r²SCAN with HSE06 band edges predicts that a Ca_Ag center in AgNO3 (R3c) (in equilibrium with the host's decomposition products) (remark: further charges may be stable) has a formation energy with Fermi level at valence band top (charge +1) of -0.73 eV.
r²SCAN with HSE06 band edges gives a Vac_F center in AlYF6 (Fm-3m) an emission width at 300 K (hole capture at charge 0) of 0.90 eV.
DFT-r2SCAN gives the (110) face of Cu3Y3Sb4 (I-43d) (terminated by half a plane of Sb over YCu) a filled surface states above valence top of 0.16 eV, an empty surface states below conduction bottom of 0.11 eV and a tensile surface stress averaged over directions of 1.5 N/m.
r²SCAN+rVV10 predicts that the (111) face of K2PtCl6-type ZrRb2Cl6 (terminated by RbCl3 over Zr, from the bulk band edges) has an electron affinity of 3.2 eV.
DFT-r2SCAN predicts that the (110) face of LiNa3P2O7 (C222_1) (terminated by Na over O (out of LiO), Li (out of LiO), O and NaPO) has an outer atoms move out from slab middle (Na) of -0.53 Å.
DD-RSH-CAM predicts that a Ge_As center in Ba3As14 (P2_1/c) (on the 4e position, fractional coordinates 0.29, 0.5, 0.19) has a transition level above valence band (+1/-1) of 0.53 eV and a transition level below conduction band (+1/-1) of 1.29 eV.
r²SCAN with HSE06 band edges gives a Vac_O center in LiNbO3-type TiMgO3 (in the growth limit that most favours this defect) (remark: further charges may be stable) a formation energy with Fermi level at valence band top (charge +2) of -5.45 eV, a formation energy with Fermi level at valence band top (charge +1) of -1.81 eV and a formation energy with Fermi level at valence band top (charge 0) of 2.33 eV.
DFT-HSE06 gives a H_i center in Cd2Si2AsP3 (C2) a transition level above valence band (+1/-1) of 1.31 eV and a transition level below conduction band (+1/-1) of 0.60 eV.
r²SCAN+rVV10 gives In2Se3 (C2/m) a volume of 29 Å³ per atom. As measured, In2Se3 (R-3m) has a volume of 27.85 Å³/atom (diffraction).
DFT-HSE06 predicts that the (101) face of alpha-CsHF2 (terminated by half a plane of Cs over F, from the bulk band edges) has an ionization energy of 8.2 eV.
DFT-r2SCAN gives the (100) face of RuLaBa2O6 (C2/m) (terminated by 2 O over LaRu and, on the other side, terminated by O over 2 Ba) a mean surface energy of 0.93 J/m² and a mean tensile surface stress averaged over directions of 1.2 N/m.
DFT-HSE06 predicts that an As_S center in Zn4P6S18 (C2/m) (lattice site 4i, frac. coords [0.4, 0, 0.12]) has a transition level above valence band (+1/0) of 0.57 eV, a transition level below conduction band (+1/0) of 2.20 eV, a transition level above valence band (0/-1) of 1.83 eV and a transition level below conduction band (0/-1) of 0.94 eV.
DFT-r2SCAN predicts that the (110) face of A15 AuTa3 (terminated by Ta over Ta and Ta) has a work function of 3.6 eV.
DFT-r2SCAN predicts that the (100) surface of La3Ru4Sn13 (Pm-3n) (ending in 2 Sn over 2 Sn and LaRu4) has a work function of 4.3 eV.
DFT-HSE06 predicts that the (100) face of zinkosite (ZnSO4) (terminated by half a plane of Zn over 3 O, from the bulk band edges) has an electron affinity of 2.2 eV.
r²SCAN+rVV10 with HSE06 band edges predicts that a Ti_i center in hexagonal BN (in the growth limit that most favours this defect) has a formation energy with Fermi level in mid gap of 4.49 eV.
r²SCAN+rVV10 with HSE06 band edges predicts that Al on Ge's site in GeO (Pca21) has a transition level above valence band (+1/0) of 0.71 eV, a transition level below conduction band (+1/0) of 2.01 eV, a transition level above valence band (0/-1) of 1.44 eV and a transition level below conduction band (0/-1) of 1.27 eV.
DFT-HSE06 gives a random solid solution of SnSe0.625S0.375 (Pnma) a calculated band gap of 1.1 eV.
DFT-r2SCAN predicts that the (30-1) face of Mg9CuO10 (C2/m) (terminated by Mg9CuO10 over Mg9CuO10) has a surface energy of 1.0 J/m².
r²SCAN+rVV10 gives Mg2HgZnSe4 (I-42m) a nearest neighbours (Zn–Se) of 2.45 Å, a nearest neighbours (Mg–Se) of 2.56 Å and a nearest neighbours (Hg–Se) of 2.67 Å.
CCSD(T) embedded in RPA+ predicts that F interstitial migration in GeO2 (rutile, q=+1) (remark: this method missed its lab check) has a migration barrier (along [1 -1 0]) of 1.85 eV.
r²SCAN with HSE06 band edges predicts that O vacancy in alpha-quartz-type GaAsO4 (P3121) (site 6c at 0.1 0.7 0.79, in the growth that favours it most) (remark: further charges may be stable) has a formation energy with Fermi level in mid gap of 1.31 eV.
r²SCAN+rVV10 with HSE06 band edges predicts that Li on Hg's site in HgIn4P4S (R3m) (in the growth that favours it most) has a formation energy with Fermi level in mid gap of 1.06 eV.
DFT-r2SCAN gives the (100) face of Nb2GeSiSb2 (P-4m2) (terminated by half a plane of NbGeSb over NbSiSb) a tensile surface stress averaged over directions of 1.5 N/m.
r²SCAN with HSE06 band edges predicts that interstitial H in InSiP3 (Pnma) (in the growth that favours it most) has a formation energy with Fermi level in mid gap of 1.48 eV.
r²SCAN with HSE06 band edges gives a Vac_S center in SnBeAg2S4 (I-4) a zero phonon line (electron capture at charge +2) of 1.21 eV, a relaxation energy (electron capture at charge +2) of 0.48 eV, a mean phonon energy (electron capture at charge +2) of 34 meV, a lower bound on the Huang Rhys factor (electron capture at charge +2) of 14.2, a classical barrier to nonradiative capture (electron capture at charge +2) of 0.27 eV and an emission peak if radiative (electron capture at charge +2) of 0.73 eV.
DFT-r2SCAN predicts that the (010) surface of LaNiGe2 (Cmcm) (ending in Ge over La) has a surface energy of 1.4 J/m².
DFT-HSE06 gives the (100) face of Cs3CoN6O12 (Fm-3) (terminated by half a plane of Cs over 2 O, from the bulk band edges) an electron affinity of 2.0 eV.
DFT-r2SCAN predicts that the (310) surface of skutterudite IrP3 (Im-3) (ending in half a plane of Ir over P, from the bulk band edges) has an ionization energy of 4.0 eV.
DFT-r2SCAN gives a neutral Si vacancy in Ca14Si19 (R-3c) (site 12c at 0 0 0.15, Si-rich) a unrelaxed formation energy of 1.45 eV.
r²SCAN with HSE06 band edges gives a Pr_Cd center in BeCd3S4 (I-42m) (Wyckoff position 2a at (0, 0, 0), chemical potentials most favourable to the defect) a formation energy with Fermi level at valence band top (charge +1) of -0.68 eV, a formation energy with Fermi level at valence band top (charge 0) of 2.00 eV and a formation energy with Fermi level at valence band top (charge -1) of 5.50 eV.
DFT-HSE06 predicts that Na interstitial migration in ZnS (zinc-blende, q=+1) (remark: this method missed its lab check) has a migration barrier (in all three dimensions) of 0.99 eV.